Crystal; Symmetry; System; observed; Method; Remark; Result
Ti2GaN MAX phase; -; -; a = 3.003 Å (hexagonal); DFT-r2SCAN; -; "unit cell dimension a 2.997 Å; c-axis lattice parameter 13.256 Å"
polar orthorhombic (Pca21) ZrO2 with N on 3.12% of the anion sites and F on 3.12% of the anion sites; -; unstrained Zr32O60N2F2 supercell; -; DFT-PBEsol; not checked against measurements; "a-axis length 5.258 Å; lattice parameter b 5.058 Å; c-axis lattice parameter 5.086 Å"
layered hexagonal ZnO alloyed with Mg (16.7% of the cation sublattice), flat layers imposed; -; epitaxially strained to the (0001) plane of the wurtzite phase at -3% biaxial strain, single Zn40Mg8O48 SQS; -; r2SCAN+rVV10; not checked against measurements; "a-axis length 3.135 Å; c-axis lattice parameter 5.439 Å"
layered hexagonal Al0.67Sc0.33N alloyed with Ga (8.33% of the cation sublattice), flat layers imposed; -; epitaxially strained to the (0001) plane of the wurtzite phase at -2% biaxial strain, single Al28Sc16Ga4N48 SQS; -; DFT (LDA); not checked against measurements; "a-axis length 3.183 Å; c-axis lattice parameter 4.544 Å"
anatase TiO2 with 1 La for Ti and 1 interstitial Li in 8 formula units; -; lowest arrangement found, stress-free, space group P1, the ideal anatase cell's axes a ≤ b; -; r2SCAN+rVV10; not checked against measurements; "unit-cell dimension a 3.801 Å; b 3.891 Å; c-axis lattice constant 10.228 Å; volume per formula unit 37.81 Å^3; largest departure of a unit-cell angle from 90° 0.4 deg"
Ru; P63/mmc; under a constant hydrostatic pressure of 4 GPa; -; DFT-PBEsol; -; "unit cell dimension a 2.681 Å; c-axis lattice parameter 4.232 Å"
zinc blende AlN doped with 50% Sc on the cation sites; -; fully relaxed, single Al24Sc24N48 SQS; -; DFT-r2SCAN; -; a-axis length 4.621 Å
ZB GaN:Mg,O (2.08% of cations replaced by Mg, 2.08% of anions by O); -; fully relaxed, single Ga47MgN47O SQS; -; DFT-PBEsol; not checked against measurements; a-axis length 4.502 Å
zinc blende GaN with B on 2.08% of the cation sites; -; stress-free, one quasi-random Ga47BN48 cell; -; r2SCAN+rVV10; not checked against measurements; a-axis length 4.471 Å
Ca-doped zincblende AlN (18.8% cation substitution) with charge-compensating vacancies on 6.25% of the N sites; -; fully relaxed, single Al39Ca9N45 SQS; -; DFT-r2SCAN; not checked against measurements; a-axis length 4.539 Å
orthorhombic CaAuGa; Pnma; lattice parameters b < a < c; a = 7.282, b = 4.542, c = 7.733 Å (diffraction, on the paper's own axes); DFT-r2SCAN; -; "unit cell dimension a 7.296 Å; b 4.545 Å; c-axis lattice parameter 7.671 Å"
anatase TiO2 with 4 Ti replaced by Sn in a supercell of 8 formula units; -; P2221, one SQS, σij = 0, ideal anatase frame with a ≤ b; -; DFT-PBEsol; not checked against measurements; "unit-cell dimension a 3.868 Å; b 3.868 Å; c-axis lattice constant 10.094 Å; volume per formula unit 37.76 Å^3"
L12 Ni3Ge; Pm-3m; -; a = 3.574 Å (polycrystal, powder X-ray diffraction); DFT-PBEsol; -; unit cell dimension a 3.525 Å
perovskite CaTiO3 with 3 Ca replaced by La and 3 Ti by Al in a supercell of 8 formula units; -; single stress-free SQS cell, P1, axes apc ≤ bpc ≤ cpc; -; DFT-PBEsol; not checked against measurements; "unit-cell dimension a 3.794 Å; b 3.806 Å; c-axis lattice constant 3.810 Å; volume per formula unit 55.03 Å^3"
o-Hf0.5Zr0.5O2 (Pca2₁, polar) with 1.56% of O sites vacant and uncompensated; -; (001)-oriented film at 0% biaxial strain, single Hf16Zr16O63 special quasirandom structure; -; DFT-r2SCAN; not checked against measurements; "a-axis length 5.264 Å; lattice parameter b 5.052 Å; c-axis lattice parameter 5.070 Å"
(Be, Hf) co-doped layered hexagonal AlN with 4.17% Be and 4.17% Hf on the cation sites, layers held flat; -; fully relaxed, single Al44Be2Hf2N48 SQS; -; DFT-PBEsol; not checked against measurements; "a-axis length 3.306 Å; c-axis lattice parameter 4.181 Å"